rhombohedral indium gallium zinc oxide [R3m], (10-14)-oriented surface by r²SCAN => surface energy 1.33 J/m²
tetragonal Cu2SrO2 [I41/amd] by AMSET without the carriers' screening of phonons (r²SCAN's bands fitted to HSE06's, with spin-orbit coupling) => mobility of holes at 300 K by AMSET 3 cm²/(V s), peak power factor with holes at 300 K by AMSET 1.9 μW/(cm K²), Seebeck coefficient with 10¹⁹ holes per cm³ at 300 K by AMSET 425 μV/K, peak figure of merit with holes at 300 K for an assumed lattice 0.05, mobility of holes at 300 K by AMSET along the second-best axis 4 cm²/(V s), rate at which polar phonons scatter holes in the pure crystal at 300 K 250.3 per ps; vs experiment: hole mobility 0.46 cm²/(V s) (p-type, activated transport)
epsilon-Cu3Sn [Pmmn] by r²SCAN => magnetic moment 0.00 μB per atom
tetragonal Al5Zr4 [I4/mmm] by anisotropic Eliashberg theory in r²SCAN => superconducting temperature by anisotropic Eliashberg theory in r2SCAN, with any correction for spin-orbit coupling 1.4 K
tetragonal thallium monoselenide [I4/mcm] by r²SCAN+rVV10 => volume 28.4 Å³ per atom; vs experiment: volume 28.02 Å³/atom (diffraction)
trigonal V4Ga2O9 [P-3c1] by r²SCAN+rVV10 => volume 9.9 Å³ per atom
rhombohedral lithium metavanadate [R-3], temperature: 900, bands: hse06, carriers: electrons, doping: 19 by AMSET without the carriers' screening of phonons (r²SCAN's bands fitted to HSE06's, with spin-orbit coupling) => mobility of electrons at 900 K by AMSET 0.0 cm²/(V s), mobility of electrons at 900 K by AMSET along the second-best axis 1 cm²/(V s), share of polar phonons in the pure crystal's scattering of electrons at 900 K 96 %, rate at which polar phonons scatter electrons in the pure crystal at 900 K 860.6 per ps, mobility with 10¹⁹ electrons per cm³ at 900 K by AMSET 0.0 cm²/(V s), conductivity with 10¹⁹ electrons per cm³ at 900 K by AMSET 1 S/cm
Ge2Te3 [P-31m] by Boltzmann equation in r²SCAN+rVV10 => mean width of the phonons, as a share of their frequency, at 300 K by the Boltzmann equation in r2SCAN 2.64 %
HfCrB4 [Cmmm] by PBEsol => magnetic moment 0.00 μB per atom
cubic SnPdZr [F-43m] by Boltzmann equation in r²SCAN => share of the lattice thermal conductivity that is tunnelling between modes at 300 K by the Boltzmann equation in r2SCAN 0.35 %, ratio of the best direction's lattice thermal conductivity to the worst's at 300 K by the Boltzmann equation in r2SCAN 1.00, lattice thermal conductivity in its worst direction at 300 K by the Boltzmann equation in r2SCAN 15.15 W/(m K), mean width of the phonons, as a share of their frequency, in r2SCAN at 300 K 0.4 %, mean lattice thermal conductivity at 300 K by the Boltzmann equation in r2SCAN 15.15 W/(m K)
tetragonal ZnCuAgSiSe4 [I-4] by r²SCAN's bands fitted to HSE06's (with spin-orbit coupling) => band gap of the bands used, in HSE06 with spin-orbit coupling 1.36 eV
MgHfO3 [R-3] by HSE06 => formation energy -3.25 eV per atom